Relaxed structures from a DFT study of interstitial Pd in La2O3 (P-3m1)

They can include metastable forms and reference structures, such as a clean host or a free molecule. Learned potentials proposed many of the starting structures, and made any amorphous part.

A periodic cell (La24O36Pd, charge -2), relaxed in r2SCAN with forces of up to 0.20 eV/Å left:
61
Lattice="7.8705 0 -6.1266 -3.9353 6.8161 -6.1266 3.9353 6.8161 6.1266" pbc="T T T"
O 1.953 5.661 -8.258
O 3.91 9.099 -8.283
O 5.762 5.519 -8.181
La 5.896 7.894 -7.721
La 3.868 4.446 -7.625
La 1.961 7.917 -7.592
O -0.004 6.832 -6.295
O 5.81 3.261 -6.103
O 3.921 6.762 -6.119
O 7.869 6.818 -6.078
O 5.796 10.39 -6.1
La 7.769 2.29 -4.666
La 5.912 5.711 -4.707
La 7.888 9.073 -4.711
La 3.993 9.18 -4.656
La 3.948 2.261 -4.61
La -2.035 5.6 -4.632
La 2.084 5.678 -4.639
La -0.048 9.187 -4.636
La 5.876 12.501 -4.61
O 0.067 4.354 -4.095
O -2.176 8.007 -4.086
O 2.112 8.114 -4.085
O 3.999 4.533 -3.964
O 7.858 4.549 -4.032
O 5.907 7.969 -4.033
O 7.819 11.321 -3.973
O 5.877 1.111 -3.885
O 3.915 11.408 -3.882
Pd 0.002 6.816 -3.35
O 5.96 5.723 -2.271
O 9.779 5.72 -2.273
O 7.873 9.023 -2.274
O 0.008 2.258 -2.158
O 3.966 2.285 -2.136
O 3.951 9.117 -2.145
O 1.945 12.529 -2.132
O 2.183 5.652 -2.045
O -0.083 9.298 -2.033
La 0.057 4.579 -1.592
La 7.877 4.552 -1.551
La 1.913 7.996 -1.594
La 2.01 1.163 -1.468
La 4.059 4.546 -1.495
La 5.901 7.949 -1.549
La 9.836 7.963 -1.549
La 3.898 11.398 -1.466
La -0.06 11.476 -1.492
O 2.026 3.429 0.005
O 5.945 3.551 -0.019
O 4.116 6.82 0.028
O 7.87 6.823 0.005
O 11.665 6.79 -0.014
O 6.01 10.128 -0.017
O 1.925 10.28 0.011
La 1.939 5.681 1.419
La 5.909 5.71 1.516
La 3.975 9.006 1.459
O 1.975 7.949 2.092
O 3.919 4.609 2.162
O 5.941 7.953 2.24

A periodic cell (La24O36Pd, charge -1, atomic moments summing to 0.8 μB), relaxed in r2SCAN with forces of up to 0.14 eV/Å left:
61
Lattice="7.8705 0 -6.1266 -3.9353 6.8161 -6.1266 3.9353 6.8161 6.1266" pbc="T T T"
O 1.963 5.661 -8.286
O 3.919 9.088 -8.288
O 5.79 5.58 -8.227
La 5.894 7.925 -7.686
La 3.897 4.479 -7.641
La 1.952 7.919 -7.615
O -0.003 6.826 -6.321
O 5.874 3.304 -6.124
O 2.057 3.377 -6.118
O 3.923 6.78 -6.114
O 7.871 6.821 -6.063
O 5.808 10.313 -6.122
O 7.793 13.588 -6.12
La -2.07 5.597 -4.665
La 2.102 5.647 -4.671
La 5.931 5.705 -4.677
La 7.871 9.063 -4.679
La -0.031 9.223 -4.671
La 3.964 2.259 -4.624
La 7.816 2.271 -4.646
La 3.954 9.147 -4.64
La 5.869 12.488 -4.624
O 0.036 4.438 -4.035
O 4.005 4.533 -3.971
O 7.868 4.536 -4.001
O -2.086 7.988 -4.032
O 2.051 8.046 -4.032
O 5.891 7.967 -4.002
O 7.818 11.316 -3.975
O 5.892 1.106 -3.916
O 3.906 11.396 -3.914
Pd 0.003 6.82 -3.417
O 0.012 2.271 -2.162
O 3.961 2.291 -2.163
O 5.945 5.718 -2.233
O 9.789 5.71 -2.233
O 7.875 9.04 -2.234
O 3.937 9.113 -2.155
O 1.942 12.522 -2.161
O 2.117 5.645 -2.094
O -0.042 9.245 -2.09
La 0.031 4.563 -1.558
La 1.941 7.982 -1.562
La 2.012 1.153 -1.49
La 7.87 4.543 -1.536
La 4.018 4.554 -1.512
La 5.895 7.958 -1.535
La 9.844 7.964 -1.535
La -0.046 11.436 -1.511
La 3.905 11.404 -1.491
O 2.009 3.422 0.013
O 5.897 3.506 0.005
O 7.869 6.822 0.013
O 4.045 6.853 0.005
O 1.939 10.267 0.014
La 1.935 5.701 1.451
La 5.902 5.722 1.502
La 3.967 9.054 1.482
O 1.979 7.965 2.124
O 3.914 4.616 2.155
O 5.937 7.968 2.209

A periodic cell (La24O36Pd, charge -1, atomic moments summing to 0.8 μB), relaxed in r2SCAN with forces of up to 0.20 eV/Å left:
61
Lattice="7.8705 0 -6.1266 -3.9353 6.8161 -6.1266 3.9353 6.8161 6.1266" pbc="T T T"
O 2.027 5.629 -8.39
O 4.041 8.957 -8.391
O 5.791 5.694 -8.216
La 3.904 4.491 -7.658
La 1.986 7.862 -7.712
La 5.731 7.946 -7.184
O 0.313 6.693 -6.278
O 5.822 3.352 -6.051
O 3.786 6.832 -6.127
O 5.513 10.402 -6.078
O 7.888 6.538 -5.947
O -2.034 7.967 -5.073
La 0.024 9.253 -5.092
La 7.775 2.242 -4.697
La 7.928 9.073 -4.68
La 5.84 12.474 -4.665
La 3.891 2.296 -4.609
La -1.916 5.644 -4.601
La 5.92 5.617 -4.628
La 1.953 5.833 -4.589
La 3.869 9.215 -4.55
O 5.886 7.98 -4.185
O 7.884 11.331 -4.066
O 5.839 1.134 -3.955
O 7.825 4.432 -3.952
O 3.895 4.553 -3.96
O 0.076 4.552 -3.891
O 1.897 8.164 -3.919
O 3.833 11.447 -3.859
Pd -0.328 7.622 -3.022
O 5.908 5.739 -2.264
O 9.738 5.671 -2.24
O 2.037 5.83 -2.182
O 3.981 9.106 -2.174
O 7.846 9.069 -2.226
O -0.013 2.309 -2.068
O 1.897 12.528 -2.061
O 3.92 2.301 -2.018
La 3.922 4.66 -1.574
La 7.814 4.494 -1.54
La 0.043 4.668 -1.508
La 9.807 7.936 -1.525
La 5.918 7.962 -1.51
La -0.103 11.439 -1.474
La 3.959 11.407 -1.459
La 1.915 1.143 -1.445
La 2.052 8.038 -1.405
O -0.03 9.162 -1.062
O 2.026 3.764 -0.104
O 11.435 6.706 -0.131
O 5.948 3.511 -0.025
O 3.998 6.843 -0.024
O 7.763 6.838 0
O 5.946 10.153 -0.027
O 2.306 10.339 0.131
La 1.914 5.649 1.505
La 3.98 9.145 1.549
La 5.86 5.725 1.554
O 2.006 7.975 2.126
O 3.933 4.434 2.232
O 5.911 7.956 2.231

A periodic cell (La24O36Pd, charge -2), relaxed in r2SCAN with forces of up to 0.21 eV/Å left:
61
Lattice="7.8705 0 -6.1266 -3.9353 6.8161 -6.1266 3.9353 6.8161 6.1266" pbc="T T T"
O 1.91 5.63 -8.344
O 5.853 5.64 -8.157
O 3.87 9.116 -8.089
La 3.859 4.534 -7.608
La 1.922 7.892 -7.589
La 5.846 7.917 -7.335
O 5.702 3.357 -6.165
O 0.385 6.572 -6.161
O 3.827 6.749 -6.078
O 7.818 6.688 -6.076
O 5.816 10.277 -6.033
O -1.941 7.811 -5.713
La 4.002 2.249 -4.667
La 7.781 9.181 -4.66
La 5.845 5.643 -4.591
La 1.962 5.653 -4.613
La -0.165 8.958 -4.619
La 3.8 9.088 -4.602
La 5.758 12.427 -4.557
La -1.922 5.752 -4.47
La 7.981 2.24 -4.408
O 5.813 7.949 -4.033
O 3.777 11.318 -3.967
O 5.915 1.144 -3.874
O -0.014 4.544 -3.892
O 3.93 4.485 -3.929
O 7.755 4.495 -3.917
O 1.861 7.974 -3.913
O 7.867 11.376 -3.915
O -1.971 8.021 -3.372
O -0.117 2.27 -2.291
O 9.717 5.656 -2.31
O 1.871 12.498 -2.288
O 3.933 2.268 -2.188
O 1.926 5.699 -2.184
O 5.837 5.71 -2.159
O 3.88 9.068 -2.168
O 7.701 9.098 -2.249
O 0.001 9.043 -1.916
La 1.921 1.193 -1.771
La 9.661 7.969 -1.641
La -0.096 11.293 -1.617
La -0.036 4.512 -1.465
La 3.861 4.534 -1.481
La 7.808 4.575 -1.467
La 1.938 7.915 -1.478
La 5.82 7.955 -1.486
La 3.855 11.392 -1.48
O 1.879 3.73 -0.062
O 7.822 6.8 -0.067
O 5.824 10.274 -0.055
O 5.8 3.435 0.028
O 3.836 6.765 -0.033
Pd 11.684 6.81 -0.017
O 2.041 10.314 0.042
La 5.764 5.621 1.444
La 3.843 9.146 1.436
La 1.861 5.68 1.452
O 5.864 7.961 1.893
O 3.824 4.426 2.129
O 1.848 8.009 2.051

A periodic cell (La24O36Pd), relaxed in r2SCAN with forces of up to 0.16 eV/Å left:
61
Lattice="7.8705 0 -6.1266 -3.9353 6.8161 -6.1266 3.9353 6.8161 6.1266" pbc="T T T"
O 1.863 5.711 -8.24
O 5.882 5.656 -8.228
O 3.926 9.13 -8.198
La 3.858 4.654 -7.593
La 1.96 7.997 -7.592
La 5.871 7.914 -7.52
O 5.765 3.416 -6.185
O 1.91 3.443 -6.079
O 7.881 6.702 -6.091
O 3.875 6.796 -6.149
O 5.883 10.13 -6.073
O 1.946 10.189 -6.119
O 0.003 6.863 -6.048
O -3.17 7.296 -5.765
La 7.741 9.187 -4.669
La 3.926 2.273 -4.615
La 1.965 5.652 -4.605
La 5.907 5.664 -4.577
La -0.011 8.982 -4.628
La 3.882 9.069 -4.605
La 7.936 2.308 -4.491
La -1.944 5.737 -4.512
La 5.761 12.49 -4.485
O 5.851 7.915 -3.977
O 7.811 11.463 -3.951
O 5.918 1.145 -3.921
O 0.007 4.548 -3.924
O 3.946 4.54 -3.938
O 7.882 4.596 -3.864
O 1.98 7.912 -3.926
O 3.857 11.331 -3.945
O -1.909 8.022 -3.692
O 7.63 9.236 -2.262
O -0.063 2.306 -2.197
O 3.946 2.288 -2.178
O 1.982 5.636 -2.166
O 1.956 12.493 -2.201
O 5.891 5.673 -2.128
O 9.83 5.733 -2.13
O 0.057 8.896 -2.115
O 3.906 9.085 -2.143
La 9.586 8.298 -1.662
La 1.978 1.181 -1.556
La 0.148 11.059 -1.635
La 3.934 4.519 -1.464
La 0.01 4.556 -1.452
La 5.838 7.94 -1.483
La 3.876 11.347 -1.455
La 7.88 4.582 -1.436
La 2.01 7.851 -1.448
Pd 11.097 6.466 -0.622
O 1.952 10.254 -0.076
O 1.947 3.458 0.02
O 3.894 6.785 0.034
O 7.727 6.91 0.004
La 5.853 5.695 1.497
La 3.916 9.127 1.515
La 1.957 5.705 1.556
O 5.861 7.972 2.135
O 1.857 8.057 2.105
O 3.931 4.457 2.151

A periodic cell (La24O36Pd, charge -2), relaxed in r2SCAN with forces of up to 0.20 eV/Å left:
61
Lattice="7.8705 0 -6.1266 -3.9353 6.8161 -6.1266 3.9353 6.8161 6.1266" pbc="T T T"
O 2.006 5.646 -8.372
O 4.055 8.956 -8.394
O 5.759 5.604 -8.133
La 2.006 7.876 -7.691
La 3.863 4.493 -7.621
La 5.762 7.944 -7.191
O 0.316 6.711 -6.276
O 3.8 6.807 -6.14
O 5.512 10.45 -6.095
O 5.821 3.307 -5.999
O 7.892 6.527 -5.946
O -2.096 7.953 -5.236
La 0.017 9.214 -5.079
La 7.768 2.248 -4.705
La 5.826 12.483 -4.651
La 3.902 2.288 -4.617
La 5.919 5.612 -4.638
La -1.914 5.671 -4.552
La 1.945 5.861 -4.579
La 7.936 9.09 -4.641
La 3.915 9.233 -4.568
O 5.901 7.971 -4.167
O 7.826 4.433 -3.963
O 3.894 4.546 -3.97
O 2.005 8.185 -4.002
O 7.872 11.349 -4.029
O 5.845 1.132 -3.934
O 0.092 4.536 -3.893
O 3.824 11.454 -3.851
Pd -0.352 7.566 -3.023
O 5.908 5.738 -2.275
O 9.733 5.677 -2.272
O 2.075 5.843 -2.182
O 3.985 9.117 -2.167
O 7.839 9.062 -2.178
O -0.02 2.312 -2.071
O 1.873 12.531 -2.076
O 3.932 2.295 -2.045
La 7.819 4.501 -1.552
La 3.932 4.644 -1.567
La 1.921 1.155 -1.487
La 0.053 4.691 -1.522
La 9.806 7.932 -1.527
La 5.905 7.956 -1.502
La 1.998 8.063 -1.474
La -0.125 11.44 -1.466
La 3.935 11.419 -1.452
O -0.012 9.223 -0.885
O 5.961 3.528 -0.05
O 2.036 3.784 -0.114
O 11.365 6.672 -0.13
O 4.013 6.813 -0.011
O 7.777 6.816 -0.006
O 5.925 10.144 -0.026
O 2.338 10.385 0.141
La 1.927 5.654 1.484
La 5.847 5.706 1.545
La 3.975 9.146 1.532
O 2.012 7.976 2.127
O 3.932 4.409 2.233
O 5.91 7.95 2.188

A periodic cell (La24O36Pd, charge +2), relaxed in r2SCAN with forces of up to 0.16 eV/Å left:
61
Lattice="7.8705 0 -6.1266 -3.9353 6.8161 -6.1266 3.9353 6.8161 6.1266" pbc="T T T"
Pd 3.92 6.825 -9.186
O 5.641 5.914 -8.386
O 3.983 8.763 -8.353
O 1.831 5.57 -8.134
La 6.106 8.065 -7.507
La 3.834 4.48 -7.428
La 1.819 7.889 -7.447
O 1.982 10.134 -6.212
O 5.886 3.417 -6.12
O -0.015 6.825 -6.121
O 5.886 10.23 -6.121
O 2.078 3.3 -6.041
O 3.894 6.736 -5.905
La 7.94 2.352 -4.818
La -1.85 5.764 -4.795
La 5.671 12.399 -4.74
La 3.962 2.226 -4.562
La 2.002 5.658 -4.566
La 5.874 5.695 -4.571
La 3.929 8.996 -4.589
La 0.059 9.143 -4.584
La 7.904 9.246 -4.557
O -1.862 8.083 -4.109
O 5.979 7.981 -3.961
O 3.821 11.293 -3.978
O 6.133 0.918 -3.859
O 3.957 4.494 -3.898
O 7.836 4.481 -3.915
O -0.041 4.596 -3.945
O 1.957 7.931 -3.916
O 7.792 11.704 -3.892
O 3.944 2.236 -2.173
O -0.053 2.339 -2.221
O 1.955 5.674 -2.166
O 9.729 5.667 -2.153
O 7.874 9.165 -2.199
O 1.948 12.532 -2.201
O 5.924 5.669 -2.117
O 3.954 9.042 -2.143
O 0.086 9.172 -2.142
La 1.904 1.175 -1.553
La 7.804 4.405 -1.558
La -0.06 4.607 -1.553
La 3.916 4.53 -1.486
La 1.996 7.919 -1.474
La 5.924 7.952 -1.49
La 9.837 7.953 -1.544
La 3.848 11.321 -1.537
La -0.028 11.467 -1.526
O 1.827 3.533 -0.079
O -0.043 6.783 -0.097
O 3.919 6.823 0.007
O 7.883 6.867 0.108
O 1.922 10.335 0.096
La 1.91 5.696 1.503
La 5.845 5.728 1.483
La 3.925 9.118 1.493
O 1.914 7.979 2.128
O 3.883 4.606 2.152
O 5.883 7.974 2.174
O 3.947 6.912 5.911

A periodic cell (La24O36Pd), relaxed in r2SCAN with forces of up to 0.20 eV/Å left:
61
Lattice="7.8705 0 -6.1266 -3.9353 6.8161 -6.1266 3.9353 6.8161 6.1266" pbc="T T T"
O 2.071 5.643 -8.415
O 5.959 6.004 -8.432
O 4.056 8.979 -8.422
La 3.997 4.564 -7.712
La 1.989 7.884 -7.727
La 5.75 8.061 -7.164
O 0.328 6.677 -6.276
O 2.044 3.43 -6.162
O 5.856 3.53 -6.181
O 3.804 6.887 -6.103
O 2.012 10.219 -6.118
O 5.454 10.34 -6.04
O 7.88 6.562 -5.936
O -2.024 7.964 -5.063
La -0.027 9.23 -5.074
La -1.914 5.612 -4.752
La 7.802 2.259 -4.701
La 5.84 12.473 -4.675
La 3.88 2.311 -4.63
La 5.93 5.656 -4.602
La 1.969 5.759 -4.612
La 7.902 9.081 -4.64
La 3.774 9.17 -4.514
O 5.859 8.016 -4.116
O 7.929 11.346 -4.054
O 5.841 1.165 -4.01
O 3.92 4.55 -3.951
O 7.813 4.445 -3.931
O 0.078 4.517 -3.906
O 3.84 11.408 -3.867
O 1.602 8.123 -3.745
Pd -0.262 7.261 -3.017
O 9.738 5.661 -2.221
O 2.046 5.788 -2.174
O 5.901 5.752 -2.216
O 3.925 9.066 -2.164
O 7.854 9.128 -2.19
O -0.015 2.275 -2.08
O 1.923 12.526 -2.072
O 3.915 2.298 -2.024
La 3.919 4.648 -1.563
La 1.926 1.142 -1.47
La 7.804 4.501 -1.52
La 0.042 4.613 -1.486
La 9.8 7.925 -1.517
La 5.919 7.988 -1.511
La -0.078 11.444 -1.492
La 4.007 11.389 -1.482
La 2.013 8.011 -1.314
O -0.045 9.185 -1.049
O 1.974 3.742 -0.086
O 11.463 6.675 -0.133
O 3.983 6.83 0.02
O 7.786 6.84 -0.001
O 2.315 10.319 0.101
La 1.905 5.649 1.522
La 5.866 5.724 1.546
La 3.961 9.118 1.55
O 1.974 7.975 2.144
O 3.929 4.428 2.226
O 5.925 7.962 2.206

A periodic cell (La48O72Pd, charge -2), relaxed in r2SCAN:
121
Lattice="-11.8058 -6.8161 0 0 -13.6322 0 -7.8705 0 12.2532" pbc="T T T"
O -9.837 -17.056 0.019
O -3.975 -13.636 0.035
O -5.914 -10.191 0.038
O -7.864 -6.78 0.004
O -4.075 -6.791 0.031
O -1.944 -10.277 0.087
O -9.502 -10.008 0.103
O -2.365 -3.264 0.095
O -11.841 -13.95 0.194
La -11.816 -18.194 1.531
La -9.88 -14.758 1.463
La -5.936 -14.698 1.502
La -11.791 -11.357 1.489
La -3.916 -11.356 1.518
La -7.854 -11.281 1.516
La -9.801 -7.977 1.533
La -5.874 -7.938 1.521
La -7.907 -4.549 1.532
La -2.058 -1.161 1.498
La -1.908 -8.037 1.568
La -4.01 -4.477 1.572
O -7.872 -15.91 2.131
O -9.837 -12.439 2.107
O -11.831 -9.088 2.093
O -1.991 -5.683 2.067
O -5.893 -12.452 2.18
O -1.964 -12.512 2.185
O -3.913 -9.107 2.175
O -9.84 -5.687 2.151
O -5.962 -5.664 2.224
O -4.059 -2.236 2.243
O -11.779 -15.986 2.27
O -7.826 -9.026 2.275
O -9.86 -14.671 3.856
O -5.949 -14.687 3.938
O -13.847 -7.998 3.877
O -5.81 -7.965 3.917
O -13.745 -14.757 3.974
O -11.83 -11.369 3.982
O -7.882 -11.356 3.984
O -3.929 -11.356 3.964
O -9.862 -7.98 4.005
O -3.922 -4.522 3.987
O -11.801 -18.211 4.065
O -7.902 -4.522 4.083
La -13.792 -19.376 4.621
La -7.918 -15.806 4.556
La -13.78 -12.494 4.61
La -9.855 -12.455 4.604
La -5.901 -12.451 4.63
La -11.877 -9.077 4.616
La -3.914 -9.093 4.641
La -5.88 -5.736 4.613
La -4.011 -2.23 4.636
La -11.75 -15.885 4.657
La -7.819 -9.06 4.666
La -9.856 -5.74 4.652
O -12.153 -7.034 6.025
O -7.591 -6.942 5.958
O -9.785 -16.619 6.059
O -15.696 -13.633 6.09
O -11.784 -13.615 6.133
O -3.977 -13.626 6.108
O -13.765 -10.21 6.133
O -5.882 -10.233 6.095
O -5.891 -3.271 6.099
O -13.785 -17.03 6.177
O -7.904 -13.664 6.173
O -9.864 -10.239 6.173
O -9.962 -5.633 7.043
La -7.842 -4.422 7.214
La -15.769 -18.138 7.64
La -13.8 -14.753 7.636
La -7.895 -11.352 7.645
La -15.685 -11.302 7.624
La -11.793 -11.344 7.646
La -13.791 -7.94 7.632
La -11.878 -4.501 7.582
La -9.834 -14.756 7.665
La -9.868 -7.949 7.668
La -5.965 -7.849 7.688
La -5.939 -1.127 7.664
O -5.79 -5.538 8.2
O -15.765 -15.88 8.295
O -11.828 -15.895 8.29
O -13.755 -12.494 8.301
O -9.843 -12.474 8.334
O -5.917 -12.478 8.3
O -11.84 -9.095 8.331
O -7.896 -9.135 8.26
O -15.782 -9.045 8.29
O -13.802 -5.647 8.294
O -7.874 -2.401 8.403
Pd -8.237 -6.135 9.209
O -11.699 -4.629 9.995
O -15.758 -18.159 10.077
O -13.795 -14.753 10.082
O -9.861 -14.753 10.12
O -17.643 -14.75 10.143
O -11.814 -11.372 10.116
O -15.708 -11.32 10.078
O -7.882 -11.329 10.096
O -17.742 -7.91 10.087
O -13.795 -7.912 10.088
O -10.004 -7.995 10.212
La -11.828 -15.931 10.736
La -13.789 -12.492 10.75
La -17.683 -12.447 10.744
La -7.907 -8.991 10.716
La -13.781 -5.664 10.733
La -17.732 -19.269 10.759
La -15.744 -15.899 10.753
La -9.828 -12.471 10.768
La -11.886 -9.099 10.772
La -15.759 -9.043 10.756
La -7.887 -2.19 10.817
La -9.967 -5.679 11.184
O -7.862 -4.422 11.347
O -15.72 -13.586 12.242
O -7.894 -13.612 12.209
O -13.748 -3.451 12.21

A periodic cell (La48O72Pd, charge -1, atomic moments summing to 0.8 μB), relaxed in r2SCAN:
121
Lattice="-11.8058 -6.8161 0 0 -13.6322 0 -7.8705 0 12.2532" pbc="T T T"
O -9.845 -17.08 0.021
O -3.955 -13.647 0.014
O -5.889 -10.197 0.022
O -1.932 -10.24 0.031
O -4.046 -6.821 0.006
O -9.545 -10.064 0.076
O -2.309 -3.299 0.079
O -11.839 -13.965 0.178
La -11.789 -11.366 1.444
La -11.793 -18.212 1.536
La -9.884 -14.784 1.466
La -5.924 -14.717 1.492
La -3.911 -11.365 1.509
La -7.842 -11.296 1.518
La -9.8 -7.982 1.522
La -5.863 -7.961 1.506
La -7.903 -4.565 1.53
La -2.037 -1.167 1.484
La -1.901 -8.043 1.576
La -4.006 -4.479 1.569
O -1.983 -5.686 2.039
O -7.868 -15.922 2.122
O -9.839 -12.454 2.072
O -11.818 -9.109 2.075
O -5.882 -12.469 2.167
O -1.952 -12.514 2.167
O -3.902 -9.122 2.175
O -7.824 -9.044 2.245
O -9.829 -5.701 2.178
O -5.953 -5.682 2.201
O -4.036 -2.243 2.225
O -11.781 -16 2.276
O -9.859 -14.682 3.854
O -5.936 -14.711 3.931
O -11.825 -11.38 3.929
O -13.829 -8.005 3.871
O -5.809 -7.984 3.902
O -13.75 -14.753 3.99
O -7.876 -11.371 3.967
O -3.923 -11.372 3.96
O -9.853 -7.985 3.995
O -3.92 -4.536 3.969
O -11.787 -18.222 4.069
O -7.898 -4.534 4.096
La -7.916 -15.809 4.538
La -13.78 -19.385 4.613
La -13.768 -12.484 4.601
La -9.855 -12.461 4.586
La -5.895 -12.473 4.622
La -11.861 -9.092 4.595
La -7.813 -9.072 4.645
La -3.912 -9.115 4.633
La -5.878 -5.756 4.594
La -3.991 -2.246 4.629
La -11.753 -15.896 4.66
La -9.858 -5.753 4.671
O -9.777 -16.66 6.05
O -12.095 -7.027 6.014
O -7.597 -6.958 5.962
O -3.963 -13.653 6.101
O -11.778 -13.604 6.124
O -13.762 -10.236 6.119
O -5.879 -10.237 6.095
O -3.939 -6.798 6.133
O -5.879 -3.319 6.109
O -13.78 -17.039 6.165
O -7.893 -13.673 6.155
O -9.858 -10.245 6.156
O -9.916 -5.646 7.177
La -7.835 -4.414 7.185
La -15.761 -18.154 7.628
La -13.79 -14.761 7.632
La -11.79 -11.36 7.636
La -7.882 -11.366 7.633
La -15.715 -11.342 7.632
La -13.776 -7.962 7.622
La -9.843 -7.974 7.637
La -11.875 -4.513 7.58
La -5.918 -1.139 7.649
La -9.822 -14.763 7.652
La -5.941 -7.876 7.673
O -15.755 -15.892 8.292
O -11.817 -15.902 8.28
O -13.757 -12.5 8.297
O -9.832 -12.486 8.323
O -5.908 -12.495 8.286
O -15.763 -9.079 8.284
O -11.812 -9.102 8.317
O -7.878 -9.134 8.269
O -13.796 -5.67 8.284
O -5.885 -5.557 8.293
O -7.863 -2.406 8.378
Pd -8.156 -6.045 9.253
O -11.707 -4.635 9.993
O -15.752 -18.171 10.066
O -17.657 -14.762 10.138
O -13.782 -14.767 10.076
O -9.836 -14.771 10.109
O -11.793 -11.37 10.102
O -15.69 -11.343 10.077
O -7.869 -11.348 10.082
O -17.727 -7.938 10.071
O -13.774 -7.935 10.078
O -9.945 -7.918 10.123
La -17.722 -19.297 10.746
La -15.732 -15.914 10.743
La -11.812 -15.937 10.727
La -13.75 -12.503 10.742
La -15.742 -9.061 10.748
La -11.839 -9.097 10.746
La -7.898 -9.035 10.723
La -13.789 -5.68 10.723
La -17.59 -12.48 10.82
La -9.813 -12.489 10.754
La -7.866 -2.227 10.787
O -7.865 -4.523 11.146
La -10.006 -5.697 11.182
O -15.711 -13.598 12.223
O -7.866 -13.627 12.209
O -15.738 -6.795 12.242
O -13.74 -3.456 12.205

A periodic cell (La24O36Pd, charge -1, net moment 1 μB), relaxed in HSE06 with forces of up to 0.11 eV/Å left:
61
Lattice="7.8705 0 -6.1266 -3.9353 6.8161 -6.1266 3.9353 6.8161 6.1266" pbc="T T T"
O 2.025 5.625 -8.395
O 4.039 8.954 -8.388
O 5.787 5.691 -8.209
La 3.904 4.489 -7.67
La 1.988 7.854 -7.716
La 5.726 7.946 -7.183
O 0.316 6.695 -6.279
O 5.819 3.349 -6.051
O 3.787 6.832 -6.124
O 5.509 10.401 -6.082
O 7.881 6.531 -5.944
O -2.041 7.966 -5.09
La 0.021 9.249 -5.098
La 7.772 2.238 -4.687
La 7.93 9.073 -4.676
La 5.841 12.469 -4.662
La 3.893 2.298 -4.597
La -1.907 5.648 -4.588
La 5.923 5.611 -4.611
La 1.945 5.846 -4.583
La 3.875 9.218 -4.542
O 5.89 7.977 -4.184
O 7.89 11.329 -4.068
O 5.834 1.128 -3.953
O 3.89 4.555 -3.959
O 7.823 4.427 -3.943
O 0.079 4.552 -3.886
O 1.904 8.176 -3.922
O 3.832 11.448 -3.856
Pd -0.314 7.632 -3.013
O 5.907 5.734 -2.257
O 9.735 5.667 -2.249
O 2.042 5.838 -2.186
O 3.986 9.109 -2.171
O 7.851 9.066 -2.226
O -0.014 2.312 -2.069
O 1.891 12.536 -2.064
O 3.921 2.296 -2.015
La 3.913 4.654 -1.58
La 1.912 1.147 -1.454
La 7.816 4.492 -1.54
La 0.05 4.676 -1.511
La 9.812 7.93 -1.54
La 5.924 7.962 -1.522
La -0.102 11.437 -1.487
La 3.952 11.412 -1.458
La 2.053 8.042 -1.413
O -0.028 9.162 -1.057
O 2.028 3.769 -0.102
O 11.423 6.694 -0.133
O 5.949 3.508 -0.026
O 4.001 6.84 -0.025
O 7.767 6.842 0
O 5.949 10.154 -0.024
O 2.313 10.346 0.131
La 1.907 5.646 1.502
La 5.86 5.729 1.563
La 3.973 9.151 1.556
O 2.004 7.971 2.119
O 3.932 4.434 2.224
O 5.907 7.964 2.227

A periodic cell (La24O36Pd, charge -2), relaxed in HSE06:
61
Lattice="7.8705 0 -6.1266 -3.9353 6.8161 -6.1266 3.9353 6.8161 6.1266" pbc="T T T"
O 2.007 5.637 -8.379
O 4.053 8.953 -8.386
O 5.761 5.6 -8.132
La 2.005 7.863 -7.7
La 3.87 4.49 -7.641
La 5.765 7.943 -7.19
O 0.323 6.712 -6.28
O 3.801 6.805 -6.137
O 5.5 10.449 -6.097
O 5.824 3.3 -6
O 7.887 6.522 -5.942
O -2.104 7.95 -5.24
La 0.007 9.212 -5.079
La 7.765 2.241 -4.693
La 5.83 12.476 -4.65
La 3.905 2.295 -4.6
La 5.921 5.609 -4.625
La -1.905 5.666 -4.553
La 1.937 5.873 -4.573
La 7.942 9.086 -4.643
La 3.915 9.235 -4.556
O 5.906 7.973 -4.169
O 7.824 4.427 -3.954
O 3.892 4.55 -3.969
O 2.004 8.197 -4.005
O 7.879 11.341 -4.038
O 5.841 1.127 -3.933
O 0.097 4.535 -3.888
O 3.823 11.457 -3.845
Pd -0.348 7.56 -3.028
O 5.906 5.738 -2.271
O 9.727 5.673 -2.28
O 2.082 5.851 -2.186
O 3.984 9.117 -2.164
O 7.842 9.056 -2.182
O -0.016 2.313 -2.071
O 1.874 12.537 -2.072
O 3.931 2.292 -2.041
La 3.925 4.644 -1.575
La 1.92 1.157 -1.485
La 7.816 4.5 -1.549
La 0.063 4.703 -1.528
La 9.811 7.927 -1.541
La 5.905 7.957 -1.515
La 1.988 8.065 -1.485
La -0.125 11.445 -1.473
La 3.937 11.42 -1.447
O -0.013 9.231 -0.883
O 5.955 3.529 -0.052
O 2.04 3.79 -0.112
O 11.35 6.666 -0.133
O 4.016 6.81 -0.009
O 7.776 6.823 -0.004
O 5.933 10.142 -0.024
O 2.35 10.39 0.143
La 1.918 5.652 1.481
La 3.975 9.154 1.537
La 5.845 5.713 1.559
O 2.014 7.975 2.122
O 3.929 4.413 2.229
O 5.91 7.957 2.192
